- ZrN (Fm-3m), Zn migration by the vacancy mechanism, on N's site, paired with a vacancy of N: DFT-r2SCAN Q_Bader(Zn), lowest-energy state -1.56 e, local magnetic moment on Zn in the most stable configuration 0.0 μB, defect relaxation volume in the ground state 12.7 Å^3, shortest Zn-Zr distance in the lowest-energy state 2.42 Å
- gas-phase reaction SnF4(PH3)⁻ (weakly bound complex) → SnF4⁻ + PH3: ωB97M-V//ωB97X-D3(BJ) (remark: not checked against measurements) E_diss at 0 K 0.17 eV
- the gas-phase dissociative electron attachment e⁻ + SiCl2(AsH3) → SiCl(AsH3)⁻ (rearranged) + Cl: r²SCAN-D4//ωB97X-D3(BJ) (remark: not checked against measurements) 0 K thermochemical limit for the reaction 1.02 eV
- CCCCC* → CCCC* + C* on Al-terminated θ-CuAl2(001): rev-vdW-DF2 (remark: the surface itself rearranges) carbon–carbon distance in the transition structure (bond being broken) 2.37 Å, absolute value of the transition-state imaginary frequency, frozen slab 206 cm^-1, q_ads(TS), net Bader charge -5.04 e, ZPVE correction to the forward barrier height -0.06 eV
- Ge(001)-2x1:Cl, reaction GeH2(g) + Cl* → GeH2Cl* (insertion in a surface bond) at a surface Ge atom, 2.56 nm² simulation cell: transition-state theory on ωB97M-V//r²SCAN+rVV10 (remark: not checked against measurements; a barrierless path may exist; a lower path may exist) log10 of the gas-surface reaction rate in s⁻¹ per free site at a reactant gas pressure of 1 Torr and 300 °C 4.7, log10 of the gas-surface reaction rate in s⁻¹ per free site at a reactant gas pressure of 1 Torr and 400 °C 4.2, log10 of the gas-surface reaction rate in s⁻¹ per free site at a reactant gas pressure of 1 Torr and 500 °C 3.9
- amorphous Y2O3 on amorphous SiO2, Y atom (bonded to 6 O at 2.17 to 2.40 Å; 5.4 Å into the amorphous Y2O3 from the interface) in a stack: DFT-HSE06 (remark: one small model of the interface) net charge on Y from ground-state IAO population analysis 1.16 e
- the gas-phase reaction SiCl3N(C(CH3)(NCH3))(CH3) → SiCl3N(C(CH3)(N))(CH3) + CH3: RPBE//PBE0-D3(BJ) (remark: not checked against measurements) enthalpy change for the reaction at 298 K 316.4 kJ/mol
- bare (101) surface of anatase TiO2, ordered monolayer of the thiol C10H5F17S (R-SH → RS* + H*, R = 1H,1H,2H,2H-perfluorodecyl, H* on a surface anion), Γ = 2.07 molecules nm⁻², 2/cell: rev-vdW-DF2 (remark: not checked against measurements; protons moved, so the layer isn't quite the equation's product) energy of reaction per attached molecule starting from the unfunctionalised substrate and the gas (negative if downhill) -1.47 eV, energy change per unit area on reaction of the gas with the uncoated surface (negative if energy is released) -3.0 eV/nm²
- amorphous Ga-Zn mixed oxide with a molar Ga-to-Zn ratio of 5:1, O atom (neighbours Ga at 1.81 Å (which has 3 O), Ga at 2.01 Å (5 O), Ga at 2.11 Å (5 O); 3.0 Å from the defect) at an O vacancy holding one H (charge 0; as H on metal; the missing O was bonded to 3 Ga; nearest metals Ga at 1.3 Å, Ga at 1.7 Å, Ga at 2.8 Å, Ga at 3.3 Å and Ga at 3.5 Å): HSE06 on r²SCAN geometries (remark: a learned potential made the glass; this form is never the stable one in HSE06) local s spin magnetization inside the PAW sphere 0.004 electrons, l = 1 projected spin population in the atom's PAW augmentation sphere 0.047 electrons
- Mn-doped monoclinic HfO2 (P21/c) with Mn on 3.12% of cation sites and charge-compensating vacancies on 1.56% of O sites, σ = 0, single SQS configuration, Hf31MnO63: HSE06 on r²SCAN+rVV10 geometries (remark: not checked against measurements) highest occupied electronic level measured from that of the polar Pca2_1 structure, with energies lined up at the anions -0.02 eV, CBO with respect to the polar Pca21 phase, aligned at the anions 0.20 eV
- polar orthorhombic Hf0.5Zr0.5O2 (space group 29) with cation-site Sr at 6.25% and compensating O vacancies on 3.12% of the O sublattice, zero external stress, one Hf15Zr15Sr2O62 SQS supercell, one domain, index 1 for the long axis and 3 for the polar axis, pointing along P relative to fluorite: DFT-HSE06 (remark: not checked against measurements) elastic modulus C44 87 GPa, elastic modulus C55 69 GPa, elastic modulus C66 99 GPa
- NbO(OH)3(H2O)2(aq) + H⁺ + NO3⁻ = NbO(NO3)(OH)2(H2O)2(aq) + H2O, ligand, in any protonation state: nitrate: ωB97M-V/SMD//B3LYP-D4 with no outer waters and a literature proton hydration energy (remark: not checked against measurements, and ωB97M-V/SMD's mean absolute error on binding constants is 8.1 log units) log K at 25 °C -0.1, standard molar Gibbs energy of reaction at 25 °C 0.4 kJ/mol
- surface step CH3NC(CH3)NCH* + O* → CH3NC(CH3)NC* + OH* on the (111) face of iridium: RPBE//rev-vdW-DF2 E_a relative to separately adsorbed reactants 1.38 eV
- V_O in a TiN(001)/a-Al2O3/TiN(001) stack, in a-Al2O3, 3.5 Å from the outermost atomic plane of the electrode at interface 2, coordinated by 3 Al, 8.6×10¹³ cm⁻²: LAK (remark: one site in one model; unstable Bader basins) change in the electrode's Bader electron count caused by the defect 0.00
- ZrCp(NMe2)3 adsorbed on amorphous InGaZnO4 with 6.9 OH per nm², coverage 0.86 per nm², intact: r²SCAN+rVV10 (remark: one small patch, and a learned potential made the glass; the surface is metastable, as it has a lower form; at best metastable, as a reacted form is lower in r2SCAN+rVV10) shortest adsorbate–surface N–Ga distance 2.07 Å, shortest adsorbate–surface Zr–O distance 2.12 Å, length of the shortest O-H···N H-bond, measured from the surface H atom to the acceptor 2.10 Å, maximum adsorption-induced Zr–N bond length change 0.289 Å, maximum adsorption-induced Zr–C bond length change 0.054 Å, maximum adsorption-induced C–N bond length change 0.027 Å
- an O vacancy near the interface of HfO2/SiO2 on Si(001), 2.7 Å into the amorphous HfO2 from interface 2, the first interface of SiO2 with HfO2, at a site bonded to 3 Hf: DFT-HSE06 (remark: one site in one model) total spin magnetisation in charge state 0 0.00 μB, shortest Hf···Hf separation across the vacancy, charge state 0 3.23 Å
- the gas-phase protolysis Al(CH3)2Cl + HCOOH → Al(HCOO)(CH3)2 + HCl: PBE0-D3(BJ)//ωB97X-D3(BJ) molar reaction enthalpy Δ_rH at T = 298 K -34.3 kJ/mol
- Kr + Hg system (two neutral atoms in free space), lowest-lying state found, unrestricted orbitals: scalar-relativistic r²SCAN N↑ − N↓ at 0.35 Å separation 4, N↑ − N↓ at 0.4 Å separation 4, N↑ − N↓ at 0.5 Å separation 2, N↑ − N↓ at 0.6 Å separation 2, N↑ − N↓ at 0.7 Å separation 2, N↑ − N↓ at 0.8 Å separation 0.00
- vacancy-compensated Ca-doped Hf0.5Zr0.5O2 in the antipolar Pbca structure, 3.12% Ca on cation sites, 1.56% V_O on O sites, polar-phase (111) in-plane lattice, ε_∥ = +3%, this phase in its lowest-energy epitaxial orientation, single quasirandom Zr16Hf15CaO63 supercell: r²SCAN+rVV10 mean atomic charge of Ca from Bader analysis 1.60 e, mean atomic charge of Hf from Bader analysis 2.73 e, mean atomic charge of Zr from Bader analysis 2.69 e, mean atomic charge of O from Bader analysis -1.36 e
- the aqueous cleavage of the Si-N bond of Si(NHSiH3)2F-NHSiH3 (a cluster model of silicon nitride) by OH⁻, 3 further explicit waters, etchant at 1 mol/L, associative path: DLPNO-CCSD(T)/CBS//B3LYP-D4 plus ωB97M-V/SMD solvation (remark: this method missed its lab check; the change with temperature is unreliable; ωB97M-V's Si-N barriers are far below those from measured etch rates) log10 k (Eyring, per bond, k in s⁻¹, 80 °C, 1 M etchant) 2.6
- alpha-Al2O3 (R-3c), Al-site Ge next to an O monovacancy, charge -1, atom: Ge with 5 O at 2.10 to 2.51 Å, part of the defect: r²SCAN ΔSCF (remark: such values missed their lab check) Ge 2p core-level shift with respect to Ge_Al in the +1 charge state -3.63 eV, initial-state Ge 2p binding-energy shift with respect to the Ge_Al defect with charge +1 -3.04 eV, final-state relaxation contribution to the Ge 2p BE shift (reference: Ge on the Al sublattice at charge +1) -0.59 eV
- substitutional In on the B site (In_B) in freestanding monolayer h-BN: r²SCAN+rVV10 with spin–orbit coupling (remark: the electrons may not be bound; such values missed their lab check) (−/2−) double acceptor level above the valence band 5.65 eV, ε(-1/-2) − E_vac -0.39 eV
- orthorhombic IrSi (Pnma), suspended 0.95 nm diameter [100]-oriented nanowire, 28 atoms per unit cell, composition Ir14Si14: PBEsol on rescaled r²SCAN geometries (remark: this method missed its lab check on elements' work functions) electron work function 4.99 eV
- bare TiN(100), reaction Ru(C6H6)(chd) → Ru(chd)* + C6H6* (Ru(C6H6)(chd) = (benzene)(1,3-cyclohexadiene)ruthenium) at a full inhibitor layer of acetylacetone (enol) (bound by Hacac → C5H7O2* + ½ H2; 3.4 per nm²), 1.78 nm² cell: r²SCAN+rVV10 (remark: not checked against measurements; a structure isn't fully relaxed; a surface atom is drawn up, over an unknown barrier; from a constrained structure, not a true saddle; its electronic state is in doubt) transition-state energy relative to the separated reactants 5.27 eV, E_a from the adsorbed state 5.89 eV, transition-state energy difference between the inhibited and uninhibited surfaces (inhibited − uninhibited, each at its best site) 6.23 eV
- SiO2 (amorphous, 4.1 surface OH per nm²), C atom (in C3H8HfN; bonded to 2 H, N and C) of the adsorbed product of the step O-H* + (O)2Hf(NEtMe)2* → (O)3Hf(NEtMe)* + HNEtMe (earlier: Hf(NEtMe)4 binds at O-H and loses NEtMe as HNEtMe, then the grafted group loses NEtMe as HNEtMe to another O-H), surface coverage 0.69 nm⁻²: HSE06 ΔSCF on r²SCAN+rVV10 geometries (remark: not checked against measurements; one small patch, and a learned potential made the glass; the surface is metastable, as it has a lower form; the product may have lower forms) ΔBE(C 1s) vs. gas-phase TEMAHf (reference C bonded to 2 H, N and C) 0.52 eV
- gas-phase reaction Ru(EtCp)2 + Si(NH2)4 → Ru(NHSi(NH2)3)(EtCp) + EtCpH, second reactant: a molecular model of an amino group; surface modeled: silicon nitride; EtCpH: 1-ethylcyclopentadiene: ωB97X-D3(BJ) (remark: the new group bends back onto the metal, which a surface may not allow) molar reaction entropy Δ_rS at T = 298 K and p = 1 bar 39.5 J/(mol K), zero-point vibrational energy contribution to the heat of reaction -3.1 kJ/mol
- GaN, Ga-site K, total magnetization (μB): 1 for q = -1, 0 for q = -2: DFT-HSE06 (remark: such values missed their lab check) relaxation energy in charge state -1, from the equilibrium geometry of charge state -2 0.61 eV, Huang–Rhys factor S for relaxation in charge state -1 from the geometry of charge state -2 18, accepting-mode phonon energy ħΩ for charge state -1, along the -1/-2 configuration coordinate 29 meV, relaxation energy in charge state -2, from the equilibrium geometry of charge state -1 0.71 eV, Huang–Rhys factor S for relaxation in charge state -2 from the geometry of charge state -1 19, accepting-mode phonon energy ħΩ for charge state -2, along the -1/-2 configuration coordinate 32 meV
- one Rb interstitial in carbon-doped oxide (SiCOH) with one in four bridges being CH2, net charge +1, mean of the cells: DFT-r2SCAN (remark: the glass is a bond-switching model) Bader charge of Rb at the start of migration 0.93 e, net spin moment at the start of migration 0 μB, NN distance of Rb (initial state, IS, of the migration path) 2.85 Å, strain energy of the glass in the initial state of migration 0.21 eV
- cubic Li3Pd (Fm-3m): RPBE a-axis lattice constant 6.273 Å [experiment: a = 6.187 Å]
- gaseous i-C3F7, name: heptafluoroisopropyl radical: ωB97X-D3(BJ) minimum C-F bond length 1.319 Å, longest bonded C–F distance 1.346 Å, internuclear distance of the C–C bond 1.509 Å
- Sc-doped monoclinic Hf0.5Zr0.5O2 (P21/c) with Sc on 18.8% of cation sites and charge-compensating vacancies on 4.69% of O sites, σ = 0, single SQS configuration, Hf13Zr13Sc6O61: r²SCAN+rVV10 (remark: not checked against measurements) calculated bandgap (counting any defect levels) 3.98 eV
- [Ge(HO2)(OH)3(H2O)](aq), trigonal bipyramidal, singlet, ligand bound by 1 O, protonated at O; ligand, in any protonation state: peroxide: B3LYP-D4/C-PCM with no outer waters O–H bond length for the most positively charged H 0.972 Å, vibrational ZPE 217.4 kJ/mol, germanium coordination number (CN) 5